Calculated properties

Calculations on Pb8S7Se in P2/m (+1.5% (001) biaxial strain, out-of-plane dimension fixed) with hybrid DFT (HSE06) yield a computed smallest direct gap of 0.946 eV.
With DFT (PBEsol), we obtain for AlInMgO4 in R3m (+2.4% strain along [0001], no Poisson relaxation) an average nearest-neighbor distance of 1.966 angstrom, a smallest first-neighbour distance of oxygen of 1.889 angstrom and a longest O–neighbour distance in the first coordination sphere of 2.196 angstrom.
Calculations on W3MoS5Se3 in Pm (at 6 GPa) with GFN1-xTB (tight binding) (remark: doubtful) yield an electron band mass of 0.71 m_e.
With DFT (LDA), we obtain for Ge5SSe2Te2 in Cm (ε_biax = -3% in the (001) plane) a volume of 22.4 Å³/atom.
With DFT (PBEsol), we obtain for SnGe3Si8 in P3m1 (ε_biax = -1.2% in the (0001) plane) an out-of-plane strain ε⊥ for the (0001) orientation of 0.512 %.
With r2SCAN+rVV10, we obtain for HfTi3Si8 in Amm2 (-3% biaxial strain in the (100) plane, other dimensions held) a density of states within about 0.4 eV of the Fermi energy of 0.227 states/eV per atom.
With WC, we obtain for PdZn3 in P-6m2 (on the lattice of PdAg3) (remark: doubtful) a density of states within about 0.2 eV of the Fermi energy of 0.410 states/eV per atom and a mean carrier speed at the Fermi energy of 6.745 10⁵ m/s.
Calculations on Ga3AlO6 in Cm (+0.75% shear strain between [100] and [010]) with DFT (PBEsol) yield an average nearest-neighbor distance of 1.857 angstrom, a smallest first-neighbour distance of oxygen of 1.834 angstrom and a longest O–neighbour distance in the first coordination sphere of 2.071 angstrom.
With DFT (PBEsol), we obtain for B2SbAs in R3m a volume of 15.8 Å³/atom.
With PBE+D3(BJ), we obtain for Na2Cs2OBr2 in I4/mmm a computed smallest direct gap of 0.967 eV.
With DFT (r2SCAN), we obtain for SnTiSr2O6 in P4/mmm (remark: doubtful: it includes the strain energy of another functional's geometry) an E_form of -2.99 eV per atom.
Calculations on InCdGaO4 in R3m (under 7.5 GPa) with DFT (r2SCAN) (remark: without LO-TO splitting) yield a highest optical phonon frequency at Γ of 662 cm^-1.
Calculations on InAl3N4 in P3m1 (at 15 GPa) with DFT (PBEsol) yield a relative volume change of -6.962 %.
Calculations on AlCuNBr in I212121 (ε_biax = +0.8% in the (001) plane) with DFT (PBEsol) yield a computed smallest direct gap of 0.817 eV.
Calculations on SnWO5 in Cm (+0.75% biaxial strain in the (001) plane) with DFT (PBEsol) yield a volume of 12.9 Å³/atom.
Calculations on YLaO3 in P3m1 with DFT (PBEsol) yield a computed bandgap of 3.82 eV.
Experimentally, YAlO3 (P63/mmc) has a volume of 12.34 Å³/atom (diffraction). Calculations on cubic perovskite YAlO3 in Pm-3m with DFT (LDA) yield a volume of 9.7 Å³/atom.
Calculations on AlPO4 in I-4 (ε_biax = -2.25% in the (001) plane) with DFT (LDA) yield an electron band mass of 0.55 m_e.
Experiment gives unstrained ZnO (P63mc) an electron mass of 0.3 m_e. Calculations on ZnO in F-43m (+3% biaxial strain in the (111) plane, other dimensions held) with DFT (LDA) yield an electron band mass of 0.10 m_e.
With DFT (PBEsol), we obtain for NbTiHf2N4 in R3m (ε_biax = +1% in the (0001) plane) an out-of-plane strain ε⊥ for the (0001) orientation of -0.943 %.
Calculations on Na2KPS4 in I-42m with MACE-MPA-0 (machine-learned potential) yield a K0 of 23 GPa.
With LAK, we obtain for TiPbSr2O6 in P4/mmm (remark: doubtful: it includes the strain energy of another functional's geometry) an E_form of -2.64 eV per atom.
Calculations on MoW3S6Se2 in Imm2 (ε_biax = -2% in the (010) plane) with GFN1-xTB (tight binding) (remark: doubtful) yield a hole eff. mass (directional harmonic avg.) of 1.071 m_e.
Calculations on Na3As-type Rb3As with MACE-MPA-0 (machine-learned potential) yield a lowest ω_opt(Γ) (< 0 if imaginary) of 35.12 cm^-1.